Calculated properties

Na7In3Se8 [P-1, no. 2] by r2SCAN+rVV10 => Pugh's ratio B/G 2.06, speed of longitudinal sound waves 3.25 km/s, shear sound velocity 1.77 km/s, vm 1.97 km/s, Debye temperature θD 199 K, minimum lattice contribution to the thermal conductivity 0.43 W/m·K
tavorite-type LiNi(SO4)F by r2SCAN+U => Pugh's ratio B/G 2.09, speed of longitudinal sound waves 5.86 km/s, shear sound velocity 3.17 km/s, vm 3.54 km/s, Debye temperature θD 476 K, minimum lattice contribution to the thermal conductivity 1.4 W/m·K
NaSe2 [I-42d, no. 122] by r2SCAN+rVV10 => Pugh's ratio B/G 2.37, speed of longitudinal sound waves 3.04 km/s, shear sound velocity 1.58 km/s, vm 1.77 km/s, Debye temperature θD 178 K, minimum lattice contribution to the thermal conductivity 0.40 W/m·K
cubic Laves phase GdAl2 by r²SCAN (remark: metallic, and in good metals electrons carry most of the heat) => Pugh's ratio B/G 1.19, speed of longitudinal sound waves 5.50 km/s, shear sound velocity 3.46 km/s, vm 3.81 km/s, Debye temperature θD 415 K, minimum lattice contribution to the thermal conductivity 0.92 W/m·K [experimental value: Debye temperature = 406 K (from elastic constants, from measured elastic constants)]
4H-ZnSe [P63mc] by r²SCAN => Pugh's ratio B/G 2.18, speed of longitudinal sound waves 4.46 km/s, shear sound velocity 2.38 km/s, vm 2.66 km/s, Debye temperature θD 279 K, minimum lattice contribution to the thermal conductivity 0.64 W/m·K [experimental value: ZnSe (F-43m): longitudinal speed of sound = 4.27 km/s (298 K), transverse speed of sound = 2.46 km/s, Debye temperature = 271.7 K (calorimetric, extrapolated to 0 K)]
MgCo2F6 [R3, no. 146] by r2SCAN+U => Pugh's ratio B/G 2.19, speed of longitudinal sound waves 5.39 km/s, shear sound velocity 2.87 km/s, vm 3.21 km/s, Debye temperature θD 415 K, minimum lattice contribution to the thermal conductivity 1.2 W/m·K
Zr3Fe8Al [R3m, no. 160] by r²SCAN (remark: metallic, and in good metals electrons carry most of the heat) => Pugh's ratio B/G 1.78, speed of longitudinal sound waves 5.84 km/s, shear sound velocity 3.31 km/s, vm 3.68 km/s, Debye temperature θD 451 K, minimum lattice contribution to the thermal conductivity 1.2 W/m·K
K3Ho(PO4)2 [P2_1/m, no. 11] by r²SCAN => Pugh's ratio B/G 1.73, speed of longitudinal sound waves 5.20 km/s, shear sound velocity 2.97 km/s, vm 3.30 km/s, Debye temperature θD 410 K, minimum lattice contribution to the thermal conductivity 1.1 W/m·K
Ni3PdGe4 [Pm, no. 6] by r²SCAN (remark: metallic, and in good metals electrons carry most of the heat) => Pugh's ratio B/G 2.26, speed of longitudinal sound waves 5.23 km/s, shear sound velocity 2.76 km/s, vm 3.08 km/s, Debye temperature θD 381 K, minimum lattice contribution to the thermal conductivity 1.0 W/m·K
LiMnFeF6 [P321, no. 150] by r2SCAN+U => Pugh's ratio B/G 2.12, speed of longitudinal sound waves 5.96 km/s, shear sound velocity 3.21 km/s, vm 3.58 km/s, Debye temperature θD 477 K, minimum lattice contribution to the thermal conductivity 1.4 W/m·K
C6H8CdCl2N2 [P2_1/m, no. 11] by r2SCAN+rVV10 => Pugh's ratio B/G 2.73, speed of longitudinal sound waves 3.35 km/s, shear sound velocity 1.66 km/s, vm 1.87 km/s, Debye temperature θD 247 K, minimum lattice contribution to the thermal conductivity 0.73 W/m·K
BiTi4N2S [P-6m2, no. 187] by r²SCAN (remark: metallic, and in good metals electrons carry most of the heat) => Pugh's ratio B/G 1.99, speed of longitudinal sound waves 6.14 km/s, shear sound velocity 3.37 km/s, vm 3.76 km/s, Debye temperature θD 467 K, minimum lattice contribution to the thermal conductivity 1.2 W/m·K
AgMo6Te6 [C2/m, no. 12] by r2SCAN+rVV10 (remark: metallic, and in good metals electrons carry most of the heat) => Pugh's ratio B/G 2.10, speed of longitudinal sound waves 2.89 km/s, shear sound velocity 1.56 km/s, vm 1.74 km/s, Debye temperature θD 177 K, minimum lattice contribution to the thermal conductivity 0.39 W/m·K
Ca2RhCu [P21/m] by r²SCAN (remark: metallic, and in good metals electrons carry most of the heat) => Pugh's ratio B/G 1.98, speed of longitudinal sound waves 4.17 km/s, shear sound velocity 2.29 km/s, vm 2.56 km/s, Debye temperature θD 269 K, minimum lattice contribution to the thermal conductivity 0.61 W/m·K
Hf3Al3N [Fd-3m] by r²SCAN (remark: metallic, and in good metals electrons carry most of the heat) => Pugh's ratio B/G 1.52, speed of longitudinal sound waves 5.52 km/s, shear sound velocity 3.27 km/s, vm 3.62 km/s, Debye temperature θD 429 K, minimum lattice contribution to the thermal conductivity 1.1 W/m·K
MgZnNiMnTi4O12 [P1, no. 1] by r2SCAN+U => Pugh's ratio B/G 2.33, speed of longitudinal sound waves 7.90 km/s, shear sound velocity 4.13 km/s, vm 4.62 km/s, Debye temperature θD 630 K, minimum lattice contribution to the thermal conductivity 1.9 W/m·K